With OFR2, we obtain for tetradymite-type Sb2Te2Se (space group R-3m) a formation enthalpy of -0.2 eV per atom.
As measured, GaTe (C2/m) has a formation enthalpy of -0.40421 eV/atom (298 K, calorimetry). Calculations on m-gallium(II) telluride with DFT (PBE) yield a formation enthalpy of -0.4 eV per atom.
In experiments on TiNi3 (P63/mmc), the formation enthalpy is -140 kJ/mol (DO24). With r2SCAN+D4, we obtain for D024 TiNi3 a formation enthalpy of -0.5 eV per atom.
Calculations on 211 MAX phase Ti2AlC with vdW-DF3-opt2 yield a formation enthalpy of -0.8 eV per atom.
With PBE0, we obtain for LaCuOS (lanthanum copper oxysulfide) (space group P4/nmm) a formation enthalpy of -2.3 eV per atom.
With DFT (r2SCAN), we obtain for Hg7InS6Cl5 (space group P-1) a formation enthalpy of -0.6 eV per atom.
With DFT (PBE), we obtain for kesterite CZGS a formation enthalpy of -0.5 eV per atom.
With PBE+D3, we obtain for Fe2CoGa (space group F-43m) a formation enthalpy of -0.2 eV per atom.
Experiment gives NdAlO3 (R-3c) a formation enthalpy of -1794.1 kJ/mol (perovskite, 298 K). Calculations on NdAlO3 (space group R-3c) with DFT (PBE) yield a formation enthalpy of -3.2 eV per atom.
With DFT (PBE), we obtain for Ba2TbNbO6 (space group I4/m) a formation enthalpy of -3.1 eV per atom.
With AM05, we obtain for SrMgSnSe4 (space group Fdd2) a formation enthalpy of -1.1 eV per atom.
In the lab, HfAl3 (I4/mmm) shows a formation enthalpy of -148 kJ/mol, or -0.384 eV per atom (give or take 0.021, at 300 K, by direct drop calorimetry). Calculations on D023 hafnium trialuminide with revPBE yield a formation enthalpy of -0.4 eV per atom.
With r2SCAN+rVV10, corrected for spin-orbit coupling, we obtain for LaIr2 (space group Fd-3m) a formation enthalpy of -0.8 eV per atom.
In the lab, PbTe (Fm-3m) shows a formation enthalpy of -70.6 kJ/mol (at 298 K). With DFT (PBEsol), we obtain for B1 lead(II) telluride a formation enthalpy of -0.4 eV per atom.
With revTPSS, we obtain for beta-pyrochlore CsOs2O6 a formation enthalpy of -1.1 eV per atom.
Experiment gives Ag7AsS6 (P213) a formation enthalpy of -201.9 kJ/mol, or -0.1495 eV/atom (powder, 298 K, EMF with solid electrolyte). Calculations on Ag7AsS6 (space group P213) with SCAN yield a formation enthalpy of -0.1 eV per atom.